Calculated properties

r2SCAN gives Cu2Zn in Cmmm a colour CIELAB (L*) of 90, a colour CIELAB (a*) of 5, a colour CIELAB (b*) of 28 and a colour CIELAB (C*) of 28.
r2SCAN predicts that Ca$_{2}$Ag$_{3}$GaAl$_{4}$ in P-4m2 has an absorption of a small sphere in water (400 to 700 nm) of 21 μm²/μm³ and an absorption of a small sphere in water (700 to 1350 nm) of 5.5 μm²/μm³.
r2SCAN+rVV10 gives SrPd$_{4}$Bi$_{12}$ in Im-3 a states at the Fermi level of 0.52 per eV per atom.
r2SCAN predicts that Mg$_{4}$Pd$_{3}$Pt in R-3m has a states at Fermi level with spin-orbit coupling of 0.36 per eV per atom.
r2SCAN+rVV10 gives ordered MoTe$_{1.5}$Se$_{0.5}$ in Pm an elastic constant (C46) of -5.9 GPa.
r2SCAN+rVV10 gives CaCl2-type CaBr$_{2}$ in Pnnm a quadrupole coupling size (Br) of 78.7 MHz and a highest NQR line (Br) of 40.9 MHz. When CaBr2 (Pnnm) is measured, the quadrupole coupling is 75.1 MHz (for Br, for ⁷⁹Br, by solid-state NMR).
r2SCAN predicts that SrTaO2N in Pmn21 has a shear modulus of 97.7 GPa, a Young's modulus of 243 GPa, a Poisson ratio of 0.24, a density of 7.96 g/cm³, a hydrostatic bulk modulus of 157 GPa and a universal anisotropy index of 0.41.
r2SCAN predicts that SrCaPdAg in F-43m has a mean Bader charge (Sr) of 1.29 e, a mean Bader charge (Ca) of 1.34 e, a mean Bader charge (Pd) of -1.52 e and a mean Bader charge (Ag) of -1.11 e.
r2SCAN predicts that BaZn3Al4 in P4/mmm has a volume of 20.2 Å³ per atom.
r2SCAN+rVV10 gives BaSrNiGe in R3m a bulk modulus of 22 GPa.
r2SCAN+rVV10 gives Y$_{4}$AgTeSe$_{2}$ in P2/m an interband ε2 (0.5 eV) of 37, an interband ε2 (0.75 eV) of 29, an interband ε2 (1 eV) of 27, an interband ε2 (1.25 eV) of 18, an interband ε2 (1.5 eV) of 14 and an interband ε2 (2 eV) of 9.1.
r2SCAN+U gives Ba$_{3}$NiO$_{5}$ in I4/mcm a states at the Fermi level per eV per atom of its element (Ba 5d) of 0.046, a states at the Fermi level per eV per atom of its element (Ni 3d) of 0.62 and a states at the Fermi level per eV per atom of its element (O 2p) of 0.39.